When a neutral C interstitial in RhPd2In4 intermetallic (space group No. 139) (calculated in a cell of 28 atoms) is calculated with r2SCAN+SOC, the density of states within about 0.4 eV of the Fermi energy is 0.415 states/eV per atom.
We ran r2SCAN-L on PtPd3Au2 intermetallic (space group No. 123) and found that its density of states within about 0.4 eV of the Fermi energy is 1.098 states/eV per atom.
When neutral Ga on the Zr site (site 2 of 2) in ZrCuGa intermetallic (space group No. 187) (36-atom supercell, referenced to the pure elements) is calculated with r2SCAN+D3(BJ)-ATM, the ΔE_f is 2.3 eV.
Experimentally, undoped Mg3N2 (Ia-3) has a band gap of 2.8 eV. When Se substituting for Mg in Mg3N2 (space group Ia-3) (1 in 24) is calculated with RS-DDH, the calculated maximum bandgap in the neighbourhood of the Fermi energy is 2.154 eV and the calculated gap between the highest occupied and lowest unoccupied levels is 2.154 eV.
When HgPbSn4TeSSe4 (space group Cmmm) is calculated with PET-MAD-S 1.6 (machine-learned potential), the highest Γ-point phonon frequency of the simulation cell is 144.4 cm⁻¹.
We ran r2SCAN+SOC on neutral Nb on the Al site (site 3 of 6) in Ta2NbNi3Al6 intermetallic (space group No. 8) (36-atom supercell, referenced to the pure elements) (remark: doubtful: it includes the strain energy of another functional's geometry) and found that its ΔE_f is -0.2 eV.
When Co10Ni3Pt3 intermetallic (space group No. 44) is calculated with MACE-MPA-0 (machine-learned potential), the polycrystalline transverse sound velocity is 3.048 km s⁻¹ and the Debye temperature from elastic constants is 442.1 K.
We ran r2SCAN on the (1 0 0) surface plane of magnesium zinc oxide MgZnO2 (space group No. 51) (film thickness 19.1 Å) and found that its specific surface energy is 1.0 J/m².
We ran PBEsol on neutral Sb on the Au site in gold tin antimonide AuSn2Sb (space group No. 166) (28-atom supercell, referenced to the pure elements) (remark: doubtful) and found that its ΔE_f is 0.3 eV.
When the barium copper nitride BaCuN (space group No. 131) is calculated with HSE06, the calculated maximum bandgap in the neighbourhood of the Fermi energy is 0.277 eV and the calculated gap between the highest occupied and lowest unoccupied levels is 0.277 eV.
When the barium strontium oxide BaSr5O6 (space group No. 12) is calculated with rigid-ion Morse (force field), the bulk modulus K is 72 GPa.
We ran HSE06 on Ba6Os2N6O (space group R-3) and found that its max. atomic spin moment m_s is 0.493 μ_B.
When a neutral vacant O site in MnC6N6H8O2 (space group No. 12) (calculated in a cell of 46 atoms) is calculated with r2SCAN+rVV10 (remark: doubtful: a label or description may not fit the structure that was computed), the mean radial displacement of the defect's first coordination shell (positive outward) is -0.746 angstrom.
When the (100) surface of PbO2 (space group Pnnm) (12.5 Å film) is calculated with HSE06, the calculated smallest direct gap is 1.163 eV.
We ran r2SCAN on Ga substituting for Co in Pb2CoTeO6 (space group C2/m) (1 in 4) (remark: doubtful: the moment doesn't fit the electron count, so bands are partly filled on this k-mesh) and found that its cell spin magnetic moment is 8.815 μ_B and its max. atomic spin moment m_s is 2.606 μ_B.
When the (1 1 0) surface plane of Y2PdAg intermetallic (space group No. 123) (film thickness 14.9 Å) is calculated with HISS, the calculated band gap E_g is 0.0 eV.
When Cs3NaAu2As2 (space group Pm) is calculated with HSE06, the calculated band gap E_g is 1.3 eV.
When the (0 0 1) surface plane of Mn3Co2 intermetallic (space group No. 15) (film thickness 11.7 Å) is calculated with PBEsol (remark: doubtful), the work function is 4.5 eV.
Experimentally, CoI2O6 (P21) has a band gap of 3.7 eV (powder, optical absorption edge). We ran PBEsol on CoI2O6 (space group No. 4) and found that its calculated band gap E_g is 0.2 eV.
We ran PBEsol on the scandium zinc nitride Sc3ZnN (space group No. 63) and found that its V/N is 17 Å3/atom.
We ran SevenNet-l3i5+D3(BJ) (machine-learned potential) on a neutral Zn vacancy in BaCaZnTe3 (space group Cmcm) (36-atom cell, from the pure elements) and found that its ΔE_f is 1.3 eV.
When an O-for-F substitution in potassium palladium fluoride K2PdF4 (space group No. 123) (1 of 16 replaced) is calculated with r2SCAN, the substitution energy is 2.8 eV.
Experiment gives Pt3Co (Pm-3m) an ordered moment of 1.64 μB (for Co, polarized neutron diffraction). When L12 Pt3Co is calculated with N12, the density of states within about 0.4 eV of the Fermi energy is 1.330 states/eV per atom, the spin polarisation of the electronic states near the Fermi level is -42.56 % and the max. atomic spin moment m_s is 1.757 μ_B.
When a neutral Mo-on-W antisite (site 1 of 3) in W7Mo (space group R-3m) (32-atom cell, W-rich) is calculated with PET-OMat-S (machine-learned potential), the ΔE_f is 0.0 eV.